{"compound": "LaCuSnS3", "space_group": "Ama2", "method": "PET-OMat-S (machine-learned potential)", "atomic volume [A^3/atom]": 24.5}
{"compound": "K3Lu3Se2S4", "space_group": "C2/m", "method": "CAM-B3LYP", "atomic volume [A^3/atom]": 26.6}
{"compound": "Mg₂SiO₄", "space_group": "No. 36", "system": "at p = 20 GPa", "method": "DFT-HSE06", "atomic volume [A^3/atom]": 7.9, "measured": "Mg2SiO4 (Pnma) at ambient pressure: volume 10.36 Å³/atom (295 K, diffraction)"}
{"compound": "ZnPbP2", "space_group": "I-42d", "method": "vdW-DF2", "atomic volume [A^3/atom]": 26.9}